DFT results

HfWTi<sub>2</sub>Si<sub>4</sub> [Pmm2, no. 25]
functional: GGA-PBEsol
calculated band gap: 0.00 eV

Cs2CuBrCl6 [I4/mmm]
functional: GGA-PBEsol
remark: doubtful: two programs disagree under PBEsol
hole mass (harmonic mean over directions): 0.628 m_e

MnNi<sub>5</sub>Ga<sub>4</sub> [P4/mmm, no. 123]
functional: GGA-PBEsol
formation energy: -0.34 eV/atom

Rb<sub>2</sub>SnPbAsBi [Pm, no. 6]
functional: r²SCAN
volume: 38.3 Å³/atom

Ta<sub>7</sub>CrAu<sub>4</sub> [I4mm, no. 107]
functional: LDA
calculated band gap: 0.00 eV

HfMo<sub>2</sub>VN<sub>4</sub> [Cm, no. 8]
functional: PBEsol+DMFT
mass enhancement of the quasiparticles: 1.297

Na<sub>2</sub>TlAsO<sub>4</sub> [I-42m, no. 121], lattice parameters set to Na<sub>2</sub>TlPO<sub>4</sub> values
functional: r²SCAN
calculated smallest direct gap: 3.745 eV

SiSb<sub>3</sub> [R-3m, no. 166]
functional: PET-MAD-S 1.6 (machine-learned potential)
shear modulus (Hill average): 10.61 GPa
Young's modulus (Hill average): 28.59 GPa
elastic constant C11: 90.58 GPa
elastic constant C12: 31.18 GPa
elastic constant C13: 18.81 GPa
elastic constant C33: 25.21 GPa

In8AlGaP6Sb4 [C2]
functional: GGA-PBEsol
volume: 27.7 Å³/atom

Hf<sub>4</sub>FeCu<sub>3</sub> [P4/mmm, no. 123]
functional: r²SCAN
transverse speed of sound in a polycrystal: 2.038 km/s
elastic Debye temperature: 267.6 K

Ru<sub>3</sub>Ni<sub>5</sub> [Cmmm, no. 65]
functional: MACE-MPA-0 (machine-learned potential)
remark: without LO-TO splitting
highest zone-center phonon: 203 cm-1

copper aluminium ditelluride (CuAlTe<sub>2</sub>) [P4<sub>2</sub>/m, no. 84]
functional: SCAN
calculated smallest direct gap: 2.253 eV
experiment: CuAlTe2 (I-42d): band gap = 2.06 eV

Zn4SSe3 [Amm2], -1.5% uniaxial strain along [010]
functional: LMBJ
calculated smallest direct gap: 2.892 eV

Sc<sub>4</sub>AsSe<sub>4</sub> [C2/m, no. 12]
functional: r²SCAN
density: 4.689 g/cm³
mean distance to the nearest neighbour: 2.695 Å
lattice constant a: 12.82 Å
lattice constant b: 3.852 Å
lattice constant c: 9.464 Å
β of the conventional cell: 120.1 °

Co<sub>3</sub>PdNi<sub>2</sub> [P3m1, no. 156]
functional: GGA-PBEsol
density of states within about 0.2 eV of the Fermi level: 1.077 states/eV per atom
spin polarisation near the Fermi level: -69.28 %
largest spin moment on one atom: 1.763 μB

VPtS3Se [P3m1], spins ferromagnetic
functional: r²SCAN
magnetic moment: 0.17 μB/atom

Al<sub>4</sub>MnPd<sub>5</sub> [P4/mmm, no. 123]
functional: SevenNet-l3i5 (machine-learned potential)
remark: not the ground state; doubtful: it relaxed to a cell whose proportions differ from the given one's by over 8%; without LO-TO splitting
highest zone-center phonon: 309 cm-1

Ba<sub>2</sub>PtNiO<sub>6</sub> [R-3m, no. 166], lattice parameters set to Sr<sub>2</sub>PtNiO<sub>6</sub> values
functional: OFR2
remark: doubtful: the run may have ended in a false, metastable or unconverged electronic or spin state
density of states within about 0.2 eV of the Fermi level: 0.883 states/eV per atom
spin polarisation near the Fermi level: -18.42 %
largest spin moment on one atom: 0.321 μB

Ti<sub>4</sub>ZrSe<sub>10</sub> [P-3m1, no. 164]
functional: rev-vdW-DF2
formation energy: -1.18 eV/atom

Zr<sub>3</sub>HfSe<sub>2</sub>Te<sub>6</sub> [P2/m, no. 10]
functional: LDA
density of states within about 0.4 eV of the Fermi level: 0.296 states/eV per atom

La<sub>2</sub>Cd<sub>2</sub>Ge [Cmcm, no. 63], uniaxial strain ε = +0.75% along [100]
functional: GGA-PBEsol
volume: 27.3 Å³/atom

Nb<sub>3</sub>Ru<sub>5</sub>Co<sub>4</sub> [Pmmm, no. 47]
functional: HSE
formation energy: 0.04 eV/atom

Cs<sub>5</sub>AuAs<sub>2</sub> [R-3m, no. 166]
functional: evGW0@PBEsol
calculated band gap: 1.58 eV

Ag2Co3 [I4/mmm]
functional: GGA-PBEsol
density of states within about 0.2 eV of the Fermi level: 1.178 states/eV per atom
spin polarisation near the Fermi level: -74.64 %
largest spin moment on one atom: 1.696 μB

Mo<sub>2</sub>Si [P-62m, no. 189]
functional: GGA-PBEsol
volume: 14.4 Å³/atom

BaSbAs<sub>2</sub> [C2/m, no. 12], external pressure of 4 GPa
functional: WC
density of states within about 0.2 eV of the Fermi level: 0.124 states/eV per atom

Ca<sub>5</sub>Ag<sub>4</sub>Al [P4/mmm, no. 123]
functional: PET-OMAD-S (machine-learned potential)
remark: without LO-TO splitting
highest zone-center phonon: 215 cm-1

Re<sub>2</sub>MoTe<sub>6</sub> [P-6m2, no. 187]
functional: r²SCAN
density of states within about 0.2 eV of the Fermi level: 0.592 states/eV per atom

LaAg<sub>2</sub>BiO<sub>2</sub>Se<sub>2</sub> [P4mm, no. 99]
functional: GGA-PBEsol
elastic constant C33: 91.37 GPa
elastic constant C44: 25.25 GPa
Poisson's ratio (Hill average): 0.322
longitudinal speed of sound in a polycrystal: 3.816 km/s
transverse speed of sound in a polycrystal: 1.954 km/s
elastic Debye temperature: 244.8 K

BiO2 [I41/amd]
functional: GGA-PBEsol
volume: 17.5 Å³/atom
experiment: BiO2 (P21/m): volume = 23.80 Å³/atom (298 K, diffraction)

TiPt<sub>3</sub>S<sub>3</sub>Te<sub>4</sub>Se [Cm, no. 8], (100) biaxial strain, ε<sub>∥</sub> = +2.4%, ε<sub>⊥</sub> = 0
functional: r2SCAN+D3(BJ)
density of states within about 0.4 eV of the Fermi level: 0.274 states/eV per atom
energy relative to the unstrained cell: 13.08 meV/atom
mean in-plane stress, positive in tension: 3.725 GPa

barium tungsten oxide (BaWO<sub>4</sub>) [Cmcm, no. 63]
functional: GGA-PBEsol
remark: doubtful: two programs disagree under PBEsol
energy relative to the I41/a structure: 59.19 meV/atom